DFT results

cubic TiMnCo<sub>4</sub> (#216) by GGA-PBEsol → K<sub>0</sub> 189 GPa
rhombohedral Fe<sub>3</sub>Pd<sub>4</sub> (#146) by MACE-MPA-0 (machine-learned potential) → K<sub>0</sub> 161 GPa
orthorhombic CsPbI<sub>3</sub> (#63) by PET-MAD-S 1.6 (machine-learned potential) → K<sub>0</sub> 15 GPa; vs measured: CsPbI3 (Pnma): bulk modulus = 14 GPa (powder, synchrotron XRD in a diamond anvil cell)
orthorhombic Ta<sub>11</sub>Mo (#71) by GGA-PBEsol → K<sub>0</sub> 212 GPa
monoclinic In<sub>2</sub>SnF<sub>6</sub> (#12) by PET-OMat-S (machine-learned potential) → K<sub>0</sub> 14 GPa
tetragonal FeCo<sub>4</sub>Ga<sub>5</sub> (#123) by SevenNet-l3i5 (machine-learned potential) → K<sub>0</sub> 171 GPa
hexagonal Co<sub>4</sub>InNi (#187) by r2SCAN+rVV10 → K<sub>0</sub> 169 GPa
hexagonal Zr<sub>4</sub>ZnC<sub>2</sub>Bi (#187) by MACE-MPA-0 (machine-learned potential) → K<sub>0</sub> 108 GPa
cubic ScPd<sub>2</sub>Cd (#225) by DFT-LDA → K<sub>0</sub> 150 GPa
tetragonal ScPdSb<sub>2</sub> (#129) by GGA-PBEsol → K<sub>0</sub> 86 GPa
UFe2Si2 (I4/mmm) by GGA-PBEsol → K<sub>0</sub> 196 GPa
orthorhombic Zr<sub>2</sub>NbFe<sub>2</sub> (#71) by PET-OMat-S (machine-learned potential) → K<sub>0</sub> 145 GPa
triclinic C<sub>8</sub>H<sub>6</sub>N<sub>2</sub>O<sub>2</sub>Te<sub>4</sub> (#2) by rVV10 → K<sub>0</sub> 14 GPa
orthorhombic Fe<sub>3</sub>Ga<sub>2</sub>Si<sub>4</sub> (#63) by PET-OMat-S (machine-learned potential) → K<sub>0</sub> 165 GPa
tetragonal CePdAs<sub>2</sub> (#129) by PET-OMat-S (machine-learned potential) → K<sub>0</sub> 95 GPa
tetragonal CoPt<sub>3</sub>Al<sub>12</sub> (#123) by PET-OMat-S (machine-learned potential) → K<sub>0</sub> 137 GPa
tetragonal Na<sub>2</sub>H<sub>4</sub>InO<sub>4</sub>F (#129) by SevenNet-l3i5+D3(BJ) (machine-learned potential) → K<sub>0</sub> 31 GPa
cubic CeS (#225) by r2SCAN meta-GGA → K<sub>0</sub> 91 GPa; vs measured: bulk modulus = 82 GPa (static compression)
orthorhombic Cu<sub>2</sub>HgSnSeTe<sub>3</sub> (#40) by PET-OMat-S (machine-learned potential) → K<sub>0</sub> 45 GPa
La3RuSn (Pm-3m) by PET-OMat-S (machine-learned potential) → K<sub>0</sub> 49 GPa
tetragonal HfIr<sub>6</sub>Sn (#123) by PET-OMat-S (machine-learned potential) → K<sub>0</sub> 247 GPa
tetragonal ordered Hg<sub>0.4</sub>Zn<sub>0.6</sub>S<sub>0.8</sub>Se<sub>0.2</sub> (#119) by PET-MAD-S 1.6 (machine-learned potential) → K<sub>0</sub> 64 GPa
tetragonal MnCu<sub>7</sub> (#139) by MACE-MPA-0 (machine-learned potential) → K<sub>0</sub> 132 GPa
tetragonal Sc<sub>4</sub>HfCd<sub>5</sub> (#123) by GGA-PBEsol → K<sub>0</sub> 82 GPa